DFT results

We ran HSE06 on GeSbSe3 (space group R3m) (on the lattice of GeSbTe3) and found that its theoretical band gap is 0.00 eV.

When Si-III (sheared by +5.4% between the [001] and [110] axes) is calculated with LDA, the theoretical band gap is 0.00 eV. Experiment gives unstrained Si (Ia-3) a band gap of 0.03 eV (far-infrared transmission).

We ran DSH+SOC on cesium potassium indium bromide (Cs$_2$KInBr$_4$) (space group No. 10) and found that its theoretical band gap is 5.08 eV.

When ordered NbGe$_{0.25}$Sn$_{0.75}$ (space group No. 215) is calculated with HSE06, the theoretical band gap is 0.00 eV.